Al6C3N2 (R-3m): theory against experiment

Density
- calculated, DFT-PBE: 2.99 g/cm³
- calculated, hybrid DFT (HSE06): 3.05 g/cm³
- calculated, r2SCANh: 3.06 g/cm³
- calculated, DFT (r2SCAN): 3.045 g/cm³
- calculated, r2SCAN+rVV10: 3.06 g/cm³
- measured: 3.04 g/cm³
- measured: 3.076 g/cm³ (X-ray density, X-ray diffraction)

Lattice constant c
- calculated, DFT-PBE: 40.52 Å
- calculated, DFT-PBEsol: 40.32 Å
- calculated, DFT (r2SCAN): 40.25 Å
- measured: 40.03 Å (X-ray diffraction)

Lattice constant a
- calculated, DFT-PBEsol: 3.259 Å
- calculated, DFT (r2SCAN): 3.256 Å
- calculated, DFT-PBE: 3.275 Å
- measured: 3.248 Å (15R)

Volume
- calculated, SCAN+rVV10: 11.1 Å³/atom
- calculated, MACE-MPA-0 (machine-learned potential): 11.53 Å³/atom
- calculated, r2SCANh: 11.14 Å³/atom
- calculated, DFT-PBEsol: 11.23 Å³/atom
- calculated, DFT (r2SCAN): 11.17 Å³/atom
- calculated, hybrid DFT (HSE06): 11.17 Å³/atom
- calculated, GAM: 11.22 Å³/atom
- calculated, r2SCAN+rVV10: 11.14 Å³/atom
- calculated, DFT-PBE: 11.41 Å³/atom
- measured: 11.08 Å³/atom (diffraction)